DFT results

* NaMgAs in P4/nmm: BEEF-vdW V/N 23.4 Å3/atom [observed: volume = 23.26 Å³/atom (diffraction)]
* ScIrGa2 in Cmcm, +1.5% uniaxial strain along [010]: vdW-DF2 V/N 18.5 Å3/atom
* Hf2SnPbO8 in C2: DFT-PBEsol V/N 11.6 Å3/atom
* Au2Al in Fm-3m: DFT-HSE06 V/N 18.4 Å3/atom
* La3LuLi4O4 in I4mm: r²SCAN+D3(BJ) V/N 23.3 Å3/atom
* Ag2HgO4 in I41/a: N12 V/N 12.8 Å3/atom
* RbMgAsCl6 in P312: sX-LDA V/N 27.6 Å3/atom
* Ca2Al2In in Immm: r²SCAN+SOC V/N 25.9 Å3/atom
* CaAg5Si in P4/mmm: DFT-PBEsol V/N 18.8 Å3/atom
* PbCdSn2Sb4 in I-4, (001) biaxial strain, ε = -0.8%: DFT-PBEsol V/N 37.0 Å3/atom
* ScPdCuGe2 in I-4m2, (001) biaxial strain, ε = -3.6%: optB86b-vdW V/N 16.0 Å3/atom
* MgSeO4 in I-4, (001) biaxial strain, ε = +1.5%: MS0 V/N 18.7 Å3/atom
* Pb2GeSeTe2 in Imm2: DFT-HSE06 V/N 30.7 Å3/atom
* CaFe3ZnAl in P2/m: DFT-r2SCAN V/N 16.2 Å3/atom
* La2STeH2 in P-3m1: DFT-HSE06 V/N 20.2 Å3/atom
* PdPt7Si4 in I-42m: HSE12 V/N 15.2 Å3/atom
* ordered Mg0.75Hg0.25S0.25Se0.75 in Amm2: DFT-PBEsol V/N 25.8 Å3/atom
* LiGaSe2 in P-4m2: vdW-DF-C09 V/N 23.2 Å3/atom [observed: LiGaSe2 (Pna21): volume = 22.98 Å³/atom (diffraction)]
* Ba2La4SO7 in R3m, (0001) biaxial strain, ε = +4.5%: DFT-PBEsol V/N 22.2 Å3/atom
* LaNbO4 in Cmc21: DFT (LDA) V/N 13.3 Å3/atom [observed: LaNbO4 (C2/c): volume = 13.85 Å³/atom (diffraction)]
* α-cristobalite SiO2, (110) biaxial strain, ε = +2%: Tersoff (force field) V/N 15.7 Å3/atom [observed: unstrained SiO2 (P41212): volume = 14.36 Å³/atom (301 K, diffraction)]
* Zr6AlO in R-3: mBEEF V/N 19.6 Å3/atom
* ordered In0.25Ga0.25Al0.5N in R-3m, uniaxial [0001] strain of -3%: DFT-r2SCAN V/N 9.4 Å3/atom
* Co2NbSi2 in I4/mmm, (100) biaxial strain, ε = +2.4%: SevenNet-l3i5 (machine-learned potential) V/N 12.8 Å3/atom
* PbGe5Si2 in P3m1: GFN1-xTB (tight binding) V/N 25.6 Å3/atom
* CaPdCuGa in R3m: r²SCAN+SOC V/N 19.8 Å3/atom
* AlB3As4 in R3m: GFN1-xTB (tight binding) V/N 15.0 Å3/atom
* LaScIr in P4/nmm: DFT-PBEsol V/N 23.0 Å3/atom
* Ni2Cu2Sn in I4mm: DFT (LDA) V/N 12.5 Å3/atom
* HfGeO4 in I41/a: SevenNet-l3i5 (machine-learned potential) V/N 10.6 Å3/atom [observed: volume = 10.34 Å³/atom (diffraction)]
* Ta4CoSi in I422: TM V/N 15.6 Å3/atom
* Cs2NaAsF6 in Fm-3m: DFT (LDA) V/N 16.2 Å3/atom